## monoclinic SeOF2 [P21/m, #11], at p = 1 GPa
HSE06+D3 results
a-axis length: 4.053 Å
lattice constant b: 7.280 Å
lattice parameter c: 4.482 Å
crystal density: 3.539 g/cm³
nearest-neighbor distance averaged over all atoms: 1.668 Å
shortest F–neighbor distance in the first coordination shell: 1.756 Å

## monoclinic In6GaAs3Sb4 [Cm, #8], at p = 4 GPa
r²SCAN results
a-axis length: 18.93 Å
lattice constant b: 4.361 Å
lattice parameter c: 10.64 Å
crystal density: 5.984 g/cm³
nearest-neighbor distance averaged over all atoms: 2.613 Å
shortest As–neighbor distance in the first coordination shell: 2.430 Å

## SrCaNBr [R-3m]
r²SCAN results
a-axis length: 3.813 Å
lattice parameter c: 42.65 Å
crystal density: 4.112 g/cm³
nearest-neighbor distance averaged over all atoms: 2.690 Å

## orthorhombic Y2InSn [Amm2, #38]
r²SCAN results
a-axis length: 4.296 Å
lattice constant b: 4.555 Å
lattice parameter c: 11.40 Å
crystal density: 6.123 g/cm³
nearest-neighbor distance averaged over all atoms: 3.041 Å

## trigonal CdBiAs [P3m1, #156]
r²SCAN results
a-axis length: 4.099 Å
lattice parameter c: 5.472 Å
crystal density: 8.264 g/cm³
nearest-neighbor distance averaged over all atoms: 2.872 Å
Cd–neighbour distance averaged over the 6 closest atoms: 3.039 Å

## tetragonal HfPdCu [P4/nmm, #129]
r²SCAN results
a-axis length: 3.389 Å
lattice parameter c: 8.347 Å
crystal density: 12.07 g/cm³
nearest-neighbor distance averaged over all atoms: 2.694 Å

## rhombohedral MgSnTe2 [R-3m, #166]
r²SCAN results
a-axis length: 4.375 Å
lattice parameter c: 21.45 Å
crystal density: 5.580 g/cm³
nearest-neighbor distance averaged over all atoms: 3.053 Å

## trigonal ordered In0.5Ga0.5P0.25Sb0.75 [P3m1, #156], +0.8% [0001] uniaxial strain
r²SCAN results
a-axis length: 4.354 Å
lattice parameter c: 14.58 Å
crystal density: 5.311 g/cm³
nearest-neighbor distance averaged over all atoms: 2.658 Å
shortest In–neighbor distance in the first coordination shell: 2.573 Å
longest In–X distance (X = first-shell neighbor): 2.817 Å

## triclinic CdAlGaSe3Te [P1, #1], (100) in-plane biaxial strain of +3%
r²SCAN results
a-axis length: 5.758 Å
lattice constant b: 6.159 Å
lattice parameter c: 7.054 Å
crystal density: 4.712 g/cm³
nearest-neighbor distance averaged over all atoms: 2.490 Å
shortest Ga–neighbor distance in the first coordination shell: 2.440 Å

## tetragonal Ta4CoSi [I422, #97]
r²SCAN results
a-axis length: 6.154 Å
lattice parameter c: 4.973 Å
crystal density: 14.30 g/cm³
nearest-neighbor distance averaged over all atoms: 2.578 Å
Si–neighbour distance averaged over the 10 closest atoms: 2.597 Å

## C49 HfSi2 [Cmcm, #63], (010) in-plane biaxial strain of +1%
r²SCAN results
a-axis length: 3.692 Å
lattice constant b: 14.47 Å
lattice parameter c: 3.678 Å
crystal density: 7.932 g/cm³
nearest-neighbor distance averaged over all atoms: 2.574 Å
shortest Hf–neighbor distance in the first coordination shell: 2.711 Å
measured: HfSi2 (Cmcm): a = 3.672, b = 14.57, c = 3.641 Å (diffraction, on the paper's own axes); unstrained HfSi2 (Cmcm): density = 7.98 g/cm³

## monoclinic ZrSe2Br2 [C2/m, #12], (001) in-plane biaxial strain of -2.4%
HSE06+D3 results
a-axis length: 6.624 Å
lattice constant b: 12.13 Å
lattice parameter c: 7.379 Å
crystal density: 4.945 g/cm³
nearest-neighbor distance averaged over all atoms: 2.538 Å
shortest Zr–neighbor distance in the first coordination shell: 2.691 Å

## monoclinic GeSiCSn [Cc, #9], at p = 10 GPa
HSE06 results
a-axis length: 7.312 Å
lattice constant b: 7.311 Å
lattice parameter c: 6.000 Å
crystal density: 5.844 g/cm³
nearest-neighbor distance averaged over all atoms: 2.063 Å
shortest Si–neighbor distance in the first coordination shell: 1.875 Å

## Mg3ZnCd [Imm2], at 0.5 GPa
r²SCAN results
a-axis length: 4.599 Å
lattice constant b: 7.916 Å
lattice parameter c: 5.652 Å
crystal density: 4.047 g/cm³
nearest-neighbor distance averaged over all atoms: 2.727 Å
shortest Mg–neighbor distance in the first coordination shell: 2.696 Å

## TaNbPt2Pd8 [C2/m], +4.5% uniaxial strain along [100]
r²SCAN results
a-axis length: 8.224 Å
lattice constant b: 7.835 Å
lattice parameter c: 6.117 Å
crystal density: 13.56 g/cm³
nearest-neighbor distance averaged over all atoms: 2.707 Å
shortest Pt–neighbor distance in the first coordination shell: 2.699 Å

## AgI [Fm-3m]
PBEsol results
a-axis length: 5.984 Å
crystal density: 7.277 g/cm³
nearest-neighbor distance averaged over all atoms: 2.992 Å
I–neighbour distance averaged over the 6 closest atoms: 2.992 Å
measured: AgI (phase not stated): density = 5.69 g/cm³ (298 K)

## ZrPtSe2Te2 [C2/m]
rVV10 results
a-axis length: 6.746 Å
lattice constant b: 3.892 Å
lattice parameter c: 11.93 Å
crystal density: 7.416 g/cm³
nearest-neighbor distance averaged over all atoms: 2.752 Å
Zr–neighbour distance averaged over the 6 closest atoms: 2.919 Å

## monoclinic AgZnBi [C2/m, #12]
r²SCAN results
a-axis length: 8.116 Å
lattice constant b: 4.590 Å
lattice parameter c: 8.139 Å
crystal density: 9.298 g/cm³
nearest-neighbor distance averaged over all atoms: 2.754 Å
∠(a, c) of the conventional cell: 115.8 deg

## orthorhombic MoCo2 [Immm, #71], (001) in-plane biaxial strain of +3%
r²SCAN results
a-axis length: 2.674 Å
lattice constant b: 3.768 Å
lattice parameter c: 7.625 Å
crystal density: 9.244 g/cm³
nearest-neighbor distance averaged over all atoms: 2.512 Å
shortest Co–neighbor distance in the first coordination shell: 2.512 Å

## orthorhombic TaW2Mo [Immm, #71], at p = 8 GPa
r²SCAN results
a-axis length: 3.159 Å
lattice constant b: 4.456 Å
lattice parameter c: 8.994 Å
crystal density: 16.91 g/cm³
nearest-neighbor distance averaged over all atoms: 2.722 Å
shortest Ta–neighbor distance in the first coordination shell: 2.731 Å

## orthorhombic CsCuS [Cmcm, #63], +1.2% [010] uniaxial strain
r²SCAN results
a-axis length: 5.318 Å
lattice constant b: 15.10 Å
lattice parameter c: 5.066 Å
crystal density: 3.730 g/cm³
nearest-neighbor distance averaged over all atoms: 2.624 Å
shortest S–neighbor distance in the first coordination shell: 2.148 Å

## tetragonal Ru2CuAl3 [P4/mmm, #123]
r²SCAN results
a-axis length: 3.034 Å
lattice parameter c: 8.594 Å
crystal density: 7.275 g/cm³
nearest-neighbor distance averaged over all atoms: 2.546 Å
Ru–neighbour distance averaged over the 14 closest atoms: 2.746 Å

## orthorhombic Sr2CuO3 [Immm, #71], +2% [001] uniaxial strain
r²SCAN results
a-axis length: 3.496 Å
lattice constant b: 3.902 Å
lattice parameter c: 12.84 Å
crystal density: 5.439 g/cm³
nearest-neighbor distance averaged over all atoms: 2.162 Å
shortest Cu–neighbor distance in the first coordination shell: 1.951 Å
measured: Sr2CuO3 (orthorhombic, linear Cu-O chains, Immm): a = 12.709, b = 3.914, c = 3.499 Å (powder X-ray diffraction, on the paper's own axes)

## tetragonal Mg4IrCu [I422, #97]
r²SCAN results
a-axis length: 6.338 Å
lattice parameter c: 5.366 Å
crystal density: 5.438 g/cm³
nearest-neighbor distance averaged over all atoms: 2.689 Å
Cu–neighbour distance averaged over the 10 closest atoms: 2.690 Å

## kotulskite (PdTe) [P63/mmc, #194], -1.5% [0001] uniaxial strain
r²SCAN results
a-axis length: 4.204 Å
lattice parameter c: 5.650 Å
crystal density: 8.987 g/cm³
nearest-neighbor distance averaged over all atoms: 2.808 Å
shortest Pd–neighbor distance in the first coordination shell: 2.808 Å
longest Pd–X distance (X = first-shell neighbor): 2.825 Å
measured: unstrained PdTe (NiAs type, P63/mmc): a = 4.13, c = 5.66 Å (composition may deviate from nominal); unstrained PdTe (kotulskite, nickeline type, P63/mmc): density = 9.18 g/cm³

## triclinic ordered ZnSi0.75Ge0.25N2 [P1, #1], at p = 3 GPa
r²SCAN results
a-axis length: 5.039 Å
lattice constant b: 5.261 Å
lattice parameter c: 6.267 Å
crystal density: 5.302 g/cm³
nearest-neighbor distance averaged over all atoms: 1.813 Å
shortest Si–neighbor distance in the first coordination shell: 1.732 Å

## orthorhombic SrHfO3 [Cmcm, #63], (010) in-plane biaxial strain of -1.5%
r²SCAN results
a-axis length: 8.008 Å
lattice constant b: 8.331 Å
lattice parameter c: 8.061 Å
crystal density: 7.760 g/cm³
nearest-neighbor distance averaged over all atoms: 2.170 Å
shortest Hf–neighbor distance in the first coordination shell: 2.057 Å
measured: unstrained SrHfO3 (perovskite): density = 7.74 g/cm³ (from unit-cell volume)

## monoclinic RhPt2Cd [C2/m, #12]
r²SCAN results
a-axis length: 5.627 Å
lattice constant b: 7.907 Å
lattice parameter c: 2.804 Å
crystal density: 16.12 g/cm³
nearest-neighbor distance averaged over all atoms: 2.798 Å
Cd–neighbour distance averaged over the 12 closest atoms: 2.804 Å

## orthorhombic RuIr5 [Cmmm, #65], (001) in-plane biaxial strain of +2%
r²SCAN results
a-axis length: 3.909 Å
lattice constant b: 11.73 Å
lattice parameter c: 3.774 Å
crystal density: 20.38 g/cm³
nearest-neighbor distance averaged over all atoms: 2.704 Å
shortest Ru–neighbor distance in the first coordination shell: 2.712 Å

## tetragonal SiS2 [I-42d]
r²SCAN results
a-axis length: 5.543 Å
lattice parameter c: 8.696 Å
crystal density: 2.292 g/cm³
nearest-neighbor distance averaged over all atoms: 2.136 Å
shortest S–neighbor distance in the first coordination shell: 2.136 Å
longest S–X distance (X = first-shell neighbor): 2.136 Å
measured: a = 5.42, c = 8.718 Å (diffraction); SiS2 (orthorhombic, Ibam): density = 2.04 g/cm³

## orthorhombic CaLaNiCu [Amm2, #38], -4.5% [001] uniaxial strain
r²SCAN results
a-axis length: 4.208 Å
lattice constant b: 4.065 Å
lattice parameter c: 10.70 Å
crystal density: 5.468 g/cm³
nearest-neighbor distance averaged over all atoms: 2.751 Å
shortest Ni–neighbor distance in the first coordination shell: 2.519 Å

## hexagonal GeSb4Te7 [P-3m1], +1.5% uniaxial strain along [11-20]
r2SCAN+rVV10 results
a-axis length: 4.275 Å
lattice parameter c: 23.92 Å
crystal density: 6.316 g/cm³
nearest-neighbor distance averaged over all atoms: 3.004 Å
shortest Sb–neighbor distance in the first coordination shell: 2.990 Å
longest Sb–X distance (X = first-shell neighbor): 3.181 Å
measured: unstrained GeSb4Te7 (trigonal, P-3m1): a = 4.25, c = 23.852 Å, density = 6.503 g/cm³ (calculated from lattice parameters)